Formula & Symmetry & System & Method & Calculated lowest direct bandgap [eV] & measured \\
\hline
Zr$_2$Se$_3$S & - & sheet & PBE0@PBE & 2.053 & - \\
CsCl-type CsI & Pm-3m & - & HSE & 4.774 & band gap = 6.37 eV \\
cubic perovskite TiSrO$_3$ & - & - & GW (G0W0 from LDA) & 3.678 & smallest direct gap = 3.75 eV (perovskite, ellipsometry) \\
CdMg$_3$O$_4$ (cadmium magnesium oxide) & P3m1, no. 156 & - & HSE & 2.594 & - \\